Simulation summary

PH2Cl in P21
functional: r2SCAN+D4
average volume per atom: 17.0 Å^3/atom

KScP2O6 in P6_3/mmc, no. 194
functional: r2SCAN meta-GGA
calculated smallest direct band-gap energy E_g,dir: 4.79 eV

FeThI5Br in P1
functional: r2SCAN+U
maximum local magnetic moment: 3.66 μB
μ_0M: 0.00 T
E(lowest non-FM order) − E(FM): -1 meV per magnetic atom

Ba2OTe in P4/nmm, no. 129
functional: HSEsol
calculated VBM–CBM gap: 2.51 eV
experimental value: optical gap = 2.93 eV (for light polarised perpendicular to c, at an unstated temperature, by optical absorption, on a thin flake of a single crystal)

Hf2Au2Sn intermetallic in P4_2/mnm, no. 136
functional: r2SCAN meta-GGA
crystallographic density D_x: 14.41 g/cm^3
atomisation energy per atom: 5.00 eV/atom
total DOS at the Fermi energy: 0.53 per eV per atom

Li2AuF5 in C2/m
functional: r2SCAN meta-GGA
average volume per atom: 14.5 Å^3/atom

CoScO3 perovskite
functional: r2SCAN+U
shear modulus G: 120 GPa
tensile modulus: 308 GPa

beryllium aluminum boride (Be2AlB2) in I4/mmm, no. 139
functional: r2SCAN meta-GGA
crystallographic density D_x: 2.70 g/cm^3
energy above the convex hull of competing phases: 46 meV/atom
atomisation energy per atom: 4.73 eV/atom
total DOS at the Fermi energy: 0.13 per eV per atom

copper gold iodide (Cu3AuI6) in C2/m, no. 12
functional: r2SCAN+rVV10
E_form: -0.11 eV/atom

thallium lead selenide (Tl2Pb2Se3) in R-3m, no. 166, nonmagnetic calculation
functional: r2SCAN+rVV10
shear modulus G: 20 GPa
tensile modulus: 50 GPa

SmMg3Tl2 intermetallic in C2/m, no. 12
functional: r2SCAN meta-GGA
E_form: -0.28 eV/atom

lanthanum platinum hydride (LaPtH3) in Cmcm, no. 63
functional: r2SCAN meta-GGA
E_form: -0.66 eV/atom

LuTaO4 in Pnc2
functional: r2SCANh
magnetization M: 0.00 μ_B/atom

Y6Se9S2 in Pm, no. 6
functional: r2SCAN meta-GGA
bulk modulus B_0: 75 GPa

titanium ruthenium silicide (TiRuSi) in Ima2, no. 46
functional: r2SCAN meta-GGA
average volume per atom: 14.1 Å^3/atom
experimental value: volume = 14.16 Å³/atom (diffraction)

GdTiSbO6 in P312, no. 149
functional: r2SCAN meta-GGA
shear modulus G: 70 GPa
tensile modulus: 184 GPa